Calculated properties

WRuO₄ (Cmmm, No. 65) by r2SCAN => electronic DOS in a window of about ±0.2 eV centered on the Fermi energy 0.433 states/eV per atom
Ga2AlP3 (P3m1), +1.2% uniaxial strain along [1-100] by PBEsol => strain energy Es 1.196 meV per atom, tension-positive uniaxial stress 1.581 GPa
Ga₂TeSe, 2D slab by PBE => calculated Eg^dir 1.225 eV
ReSSe (P3̄m1, No. 164), -2% isotropic strain within the (0001) plane by rev-vdW-DF2 => electronic DOS in a window of about ±0.2 eV centered on the Fermi energy 0.617 states/eV per atom
rutile TiO₂, under biaxial strain of +2.4% in the (100) plane, other dimensions fixed by PBE => strain energy Es 18.78 meV per atom, average in-plane stress (σxx + σyy)/2 (tensile > 0) 11.14 GPa
MnFe₂ (C2/m, No. 12), -0.75% isotropic strain within the (001) plane by PBEsol => electronic DOS in a window of about ±0.4 eV centered on the Fermi energy 1.156 states/eV per atom, maximum local spin moment 1.408 μ_B, average in-plane stress (σxx + σyy)/2 (tensile > 0) -4.158 GPa
B2 MnZn, -0.8% isotropic strain within the (001) plane by PW91 => magnetic moment per atom 0.00 Bohr magnetons per atom
Sn₂SrCaTi₄O₁₂ (I4/mmm, No. 139) by SevenNet-0 (machine-learned potential) => volume per atom 12.2 Å³/atom
BaCaSn₂O₆ (P4/mmm, No. 123) by MACE-MPA-0+D3(BJ) (machine-learned potential) => Voigt–Reuss–Hill shear modulus 83.94 GPa, Young's modulus (Voigt–Reuss–Hill average) 212.0 GPa, elastic stiffness constant C11 279.5 GPa, elastic stiffness constant C12 89.27 GPa, elastic stiffness constant C13 79.39 GPa, elastic stiffness constant C33 284.9 GPa
TaSTe (F4̄3m, No. 216), in the ReSTe lattice by SevenNet-0 (machine-learned potential) (remark: without LO-TO splitting) => highest phonon wavenumber at q = 0 (without LO–TO splitting) 348 cm-1
Nb3Co3Cu2Al4 (C222) by PBEsol => electronic DOS in a window of about ±0.4 eV centered on the Fermi energy 0.962 states/eV per atom, spin polarisation in the vicinity of the Fermi level -14.68 %, maximum local spin moment 1.162 μ_B
AlRu (Pm3̄m, No. 221), in the HfRu lattice by revPBE => incompressibility 57 GPa
Hf3Co3Ge2Si (P-6) by MACE-MPA-0 (machine-learned potential) (remark: without LO-TO splitting) => highest phonon wavenumber at q = 0 (without LO–TO splitting) 375 cm-1
InGa4N5 (R3m), +1.5% biaxial strain in the (0001) plane by LDA => volume per atom 12.1 Å³/atom
Mg₃ZnO₄ (Pm3̄m, No. 221), +2.4% [111] uniaxial strain, lateral dimensions fixed by GW (G0W0@PBE) => calculated electronic band gap 4.26 eV
LaYO₃ (P3̄m1, No. 164), shear strain of +3.38% between the [112̄0] and [11̄00] directions by PBE0 => calculated electronic band gap 5.85 eV
LiCuO₂ (C2/m, No. 12), at 5 gigapascals by PBEsol => volume per atom 8.8 Å³/atom
CoZnO₂ (P3m1, No. 156), -2% isotropic strain within the (0001) plane by LDA (remark: not the ground state) => magnetic moment per atom 0.64 Bohr magnetons per atom
TiMoCN (P3m1, No. 156), under biaxial strain of -3.6% in the (101̄0) plane, other dimensions fixed by PBEsol => ⟨dNN⟩ 2.089 Å, minimum distance from N to its nearest neighbors 2.104 Å, distance from nitrogen to the furthest atom in its first coordination sphere 2.165 Å
vacancy-ordered double perovskite Rb2PtBr6 (Fm-3m) by PBE (remark: doubtful) => directionally averaged hole effective mass (harmonic mean) 1.345 m_e
TaNbP₂ (P3m1, No. 156) by optB88-vdW => mean carrier speed at the Fermi energy 2.179 10⁵ m/s
Cu₂InGaO₄ (P3̄m1, No. 164), -2.4% isotropic strain within the (0001) plane by RPBE => calculated electronic band gap 0.57 eV
CuAu-ordered AgInSe2 (P-4m2) by SevenNet-l3i5 (machine-learned potential) => Voigt–Reuss–Hill shear modulus 13.18 GPa, Young's modulus (Voigt–Reuss–Hill average) 35.97 GPa, elastic stiffness constant C11 69.40 GPa, elastic stiffness constant C12 26.80 GPa, elastic stiffness constant C13 37.93 GPa, elastic stiffness constant C33 55.20 GPa
WReSe₄ (P2₁/m, No. 11), at 2 gigapascals by PBE+D3(BJ) => volume per atom 19.5 Å³/atom
TiMo (Cmmm, No. 65) by MACE-MPA-0 (machine-learned potential) => volume per atom 16.0 Å³/atom
SrPbZr₂O₆ (Pmm2, No. 25), at 2.5 gigapascals by HSE06@PBE => calculated electronic band gap 4.77 eV
Sr₂ZrRuO₆ (I4/m, No. 87), -4.5% isotropic strain within the (001) plane by r2SCAN+rVV10 => magnetic moment per atom 0.20 Bohr magnetons per atom
trirutile Cr₂TeO₆, under biaxial strain of +1.5% in the (001) plane, other dimensions fixed by PBE (remark: not the ground state) => maximum local spin moment 2.771 μ_B, average in-plane stress (σxx + σyy)/2 (tensile > 0) 5.854 GPa; vs observed: unstrained Cr2TeO6 (P42/mnm): ordered moment 2.45 μB (for Cr, 4.2 K)
SrCd₂Sb₂ (P3̄m1, No. 164), +0.75% isotropic strain within the (101̄0) plane by PBE => volume per atom 31.7 Å³/atom; vs observed: unstrained SrCd2Sb2 (P-3m1): volume 30.04 Å³/atom (diffraction)
gahnite (ZnAl₂O₄), ε_[001] = -2.4%, uniaxial by PBE => strain energy Es 3.173 meV per atom, tension-positive uniaxial stress -4.084 GPa
In4Ga2NSb5 (P3m1) by PET-OMAD-S (machine-learned potential) => E_form 0.07 eV per atom
BiSbSeTe₂, 2D slab, biaxial strain ε∥ = -1.5% by PBE0@PBE (remark: doubtful: the step to a band edge, which was taken from another method's bands, may not hold here) => calculated electronic band gap 1.73 eV